DFT results

Cs2SrCl4 (space group I4/mmm)
functional: HSE
cell volume per atom: 40.1 A^3/atom

ordered Rb0.5Na0.5AgSe (space group P-3m1)
functional: GGA-PBEsol
cell volume per atom: 24.9 A^3/atom

ZrHfSi (space group Ima2)
functional: PET-MAD-S 1.6 (machine-learned potential)
cell volume per atom: 19.0 A^3/atom

rhombohedral barium bismuthate, -0.8% uniaxial strain along [0001]
functional: HSE
cell volume per atom: 16.4 A^3/atom
experiment: unstrained BaBiO3 (R-3): volume 16.52 Å³/atom (diffraction)

In3Al3P5Bi (space group Cm)
functional: PET-OMAD-S+D3(BJ) (machine-learned potential)
cell volume per atom: 23.7 A^3/atom

ScPdCoIn (space group F-43m)
functional: r²SCAN
cell volume per atom: 16.5 A^3/atom

rutile stannic oxide, -1.5% uniaxial strain along [110]
functional: r²SCAN
cell volume per atom: 12.0 A^3/atom
experiment: unstrained SnO2 (P42/mnm): volume 11.97 Å³/atom (diffraction)

Al2GaP3 (space group I-4m2), +2.4% uniaxial strain along [001]
functional: r²SCAN
cell volume per atom: 20.6 A^3/atom

In7N3As3Sb (space group Imm2), -1.6% uniaxial strain along [001]
functional: GGA-PBEsol
cell volume per atom: 22.6 A^3/atom

NiCaC2 (space group Amm2)
functional: r²SCAN
cell volume per atom: 12.4 A^3/atom

InMgBi (space group F-43m), at 3 GPa
functional: HSE03
cell volume per atom: 29.0 A^3/atom

hexagonal lanthanum(III) oxide
functional: GGA-PBEsol
cell volume per atom: 15.9 A^3/atom
experiment: La2O3 (Ia-3): volume 18.62 Å³/atom (diffraction)

TeBr3 (space group Cm), at 1.5 GPa
functional: HSE06+D3
cell volume per atom: 31.8 A^3/atom

PtZrGe (space group P6_3mc)
functional: HSE
cell volume per atom: 17.8 A^3/atom
experiment: PtZrGe (Pnma): volume 16.91 Å³/atom (295 K, diffraction)

W3Ti2 (space group R-3m)
functional: r²SCAN
cell volume per atom: 15.9 A^3/atom

B1 strontium selenide
functional: PET-MAD-S 1.6 (machine-learned potential)
cell volume per atom: 30.8 A^3/atom
experiment: volume 30.23 Å³/atom (diffraction)

ordered Sn0.5Ge0.5O2 (space group I-4m2)
functional: SCAN+rVV10
cell volume per atom: 11.9 A^3/atom

SrNiF6 (space group R-3m), at 8 GPa
functional: r²SCAN
cell volume per atom: 11.0 A^3/atom
experiment: SrNiF6 (R-3m) at ambient pressure: volume 12.02 Å³/atom (diffraction)

D022 vanadium trialuminide, +0.5% biaxial strain in the (110) plane
functional: DFT-LDA
cell volume per atom: 14.0 A^3/atom

GaNiZnBa (space group R3m)
functional: r²SCAN+rVV10
cell volume per atom: 22.5 A^3/atom

BeHgSi2P4 (space group I-4)
functional: r²SCAN
cell volume per atom: 18.8 A^3/atom

Ag2Al2SSe3 (space group C2)
functional: HSE
cell volume per atom: 23.9 A^3/atom

GaScCu2S4 (space group I-4)
functional: HSE
cell volume per atom: 20.1 A^3/atom

AlAuZr (space group P6_3/mmc), -3% uniaxial strain along [11-20]
functional: BEEF-vdW
cell volume per atom: 18.7 A^3/atom